Simulation summary

With HSE06, we obtain for ScAgSe$_{2}$ in R3m (+3% strain along the [0001] axis, no transverse cell relaxation) a calculated direct gap E$_{g}$,dir of 2.182 eV. Calculations on Ga$_{4}$BP$_{5}$ in I$\bar{4}$ (same cell size and shape as Ga$_{4}$BAs$_{5}$) with LDA yield a calculated direct gap E$_{g}$,dir of 1.246 eV. Calculations on ordered Mg$_{0.5}$Zn$_{0.5}$O in P3m1 ((0001) biaxial strain, ε = -1%) with r²SCAN0 yield a calculated direct gap E$_{g}$,dir of 4.356 eV. Measurements on Mg0.5Zn0.5O (alloy, P63mc) find a band gap of 4.5 eV (film). Calculations on beta-SiC ((111)-plane biaxial strain: +1%, cell clamped out of plane) with HSE06 yield a calculated direct gap E$_{g}$,dir of 5.689 eV. Experiment gives unstrained SiC (3C, F-43m) a smallest direct gap of 6.0 eV (298 K). With HSE06, we obtain for CsKH$_{2}$Br$_{4}$ in I422 a calculated direct gap E$_{g}$,dir of 5.474 eV. With HSE06, we obtain for ordered In$_{2}$Sb$_{0.5}$As$_{2.5}$ in Imm2 (same cell size and shape as In$_{4}$GaAs$_{5}$) a calculated direct gap E$_{g}$,dir of 0.659 eV. Calculations on Al$_{2}$BP$_{2}$As in P3m1 ((10$\bar{1}$0)-plane biaxial strain: -1.5%, cell clamped out of plane) with HSEsol yield a calculated direct gap E$_{g}$,dir of 2.064 eV. Calculations on TlSiP in R3m (same cell size and shape as AlSiP) with r²SCAN+D3(BJ) (remark: doubtful: a control may not isolate what it is meant to, or may not be quite as described) yield a calculated direct gap E$_{g}$,dir of 0.486 eV. Calculations on SiO$_{2}$ in I4$_{1}$/amd (same cell size and shape as GeO$_{2}$) with HSE06 yield a calculated direct gap E$_{g}$,dir of 5.952 eV. In experiments on unstrained SiO2 (P42/mnm), the optical gap is 8.75 eV (single crystal, 290 K, optical absorption threshold). With r²SCAN, we obtain for MgCd$_{2}$S$_{2}$Se in I$\bar{4}$m2 a calculated direct gap E$_{g}$,dir of 1.875 eV. Calculations on SrCaSSe in R3m with mTASK yield a calculated direct gap E$_{g}$,dir of 4.775 eV. Calculations on BeCdSSe in R3m with HSE06 yield a calculated direct gap E$_{g}$,dir of 2.093 eV and a hole effective mass (harmonic mean over directions) of 0.411 m_0. Calculations on InGaAl₂P₂Sb₂ in P2, no. 3 (-1.2% equibiaxial strain in (001)) with LDA yield a calculated direct gap E$_{g}$,dir of 0.336 eV. With r²SCAN, we obtain for LiSrP in P6$_{3}$/mmc a calculated direct gap E$_{g}$,dir of 1.841 eV. With GW (G0W0 from HSE06), we obtain for BaO in F-43m a calculated direct gap E$_{g}$,dir of 5.214 eV. In experiments on BaO (NaCl type, Fm-3m), the smallest direct gap is 3.98 eV (single crystal, 2 K, direct gap at X point). With optB88-vdW, we obtain for CuAu-ordered Ga$_{0.5}$Al$_{0.5}$N a calculated direct gap E$_{g}$,dir of 2.701 eV.